DFT results

At the optB86b-vdW level, 6H-CSi (P6$_{3}$mc, hexagonal) shows a volume per atom of 10.5 Å³/atom. As measured, it has a volume of 10.36 Å³/atom (6-layer polytype, diffraction).
According to DFT-r2SCAN, GeNa$_{4}$O$_{4}$ (P$\bar{1}$, triclinic) has a κ$_{L}$ along the highest-κ direction at room temperature (r2SCAN, BTE) of 3.72 W/m·K.
According to DFT-r2SCAN, Fe$_{3}$Si$_{2}$Zr (C2/m, monoclinic) has a hyperbolic window width ΔE of 0.00 eV, a chroma √(a*² + b*²) of 4, a CIELAB lightness of 77, a CIE a* of -1, a b* (yellowness/blueness) of 4 and a smallest principal plasma frequency ħω_p of 1.27 eV.
At the DFT-r2SCAN level, Be$_{3}$Te$_{4}$Zn (I$\bar{4}$2m, tetragonal) (temperature: 300) shows a lattice contribution to the c-axis thermal conductivity at room temperature from Boltzmann transport theory at the r2SCAN level of 20.23 W/m·K.
At the DFT-r2SCAN level, Ba2SrUO6 (Fm-3m) shows a magnetic moment of 0.00 μB/atom.
At the DFT-r2SCAN level, the Co$_{2}$Fe (103) surface (P4/mmm, tetragonal) shows a surface energy of 2.56 J/m^2.
At the DFT-r2SCAN level, Ga$_{4}$O$_{11}$Y$_{4}$ (P1, triclinic) shows a volume per atom of 11.7 Å³/atom.
According to r2SCAN+U, F$_{4}$NiSn (P$\bar{1}$, triclinic) has a phonon mean free path at 50% cumulative lattice thermal conductivity at room temperature (BTE, r2SCAN+U) of 3.5 nm and a 4-phonon to total scattering rate ratio τ$_{4ph}$⁻¹/τ$_{tot}$⁻¹ for heat-carrying modes (phonon BTE, r2SCAN+U, 300 K) of 21.0 %.
At the r2SCAN+rVV10 level, the C$_{2}$Hf$_{3}$O (10$\bar{2}$) surface (C2/m, monoclinic) shows a surface energy of 2.17 J/m^2.
At the HSE06+D3 level, BeCu$_{2}$GeTe$_{4}$ (I$\bar{4}$, tetragonal) shows a computed minimum vertical gap between the valence and conduction bands of 1.23 eV, a ρ of 6.12 g/cm^3 and a decomposition energy (negative if stable) of -10 meV per atom.
At the r2SCAN+rVV10 level, OSb$_{3}$Sr$_{3}$Ta (Pnma, orthorhombic) shows a volume per atom of 32.2 Å³/atom.
According to DD-RSH-CAM with spin-orbit coupling, Bi$_{2}$S$_{3}$ (Pnma, orthorhombic) has a computed bandgap difference (lowest direct − fundamental, DD-RSH-CAM) of 0.04 eV.